According to DFT-HSE06, LaO4Ta in P2_1/c has a theoretical band gap of 4.22 eV.
According to GW (G₀W₀@PBE), HfO8Ti3 in C2/m (+2.25% shear strain between [100] and [010]) (remark: doubtful: differences from other cells or methods may come from unequal k-meshes, smearings or other settings) has a theoretical band gap of 3.33 eV.
At the DFT-PBE level, Zn3GaAlO6 in R3m (+3% uniaxial strain along [0001]) shows a theoretical band gap of 1.32 eV.
At the PBE+D3 level, BrIKRb in P4/mmm (+1.2% biaxial strain in the (001) plane) shows a theoretical band gap of 3.83 eV.
According to DFT-r2SCAN, cubic GeI3Rb (at 2 GPa) has a theoretical band gap of 0.21 eV.
In the lab, LaO3Sc (Pnma) shows a band gap of 6.0 eV (onset of optical conductivity). According to PBEsol0, LaO3Sc in P3m1 has a theoretical band gap of 5.78 eV.
In experiments on LaRuSi3 (I4mm), the band gap is 0 eV (a metal, no gap). According to DFT-PBE, LaRuSi3 in I4mm has a theoretical band gap of 0.00 eV.
At the BLYP+D3 level, Mg2O3Zn in P6_3/mmc shows a theoretical band gap of 2.45 eV.
In experiments on PbSe0.5Te0.5 (alloy, Fm-3m), the band gap is 0.3 eV (300 K, optical gap). According to PBE0@PBE, Pb2SeTe in R-3m has a theoretical band gap of 1.32 eV.
According to PBE+D3(BJ), Mo3S6Se2W in Pmm2 (+1.2% shear strain between [100] and [001]) has a theoretical band gap of 0.77 eV.
According to WC, Zr2HfO6 in I4/mmm (at 6 GPa) has a theoretical band gap of 3.38 eV.
According to HSE06@PBE, MgZnIn4O8 in F-43m has a theoretical band gap of 2.93 eV.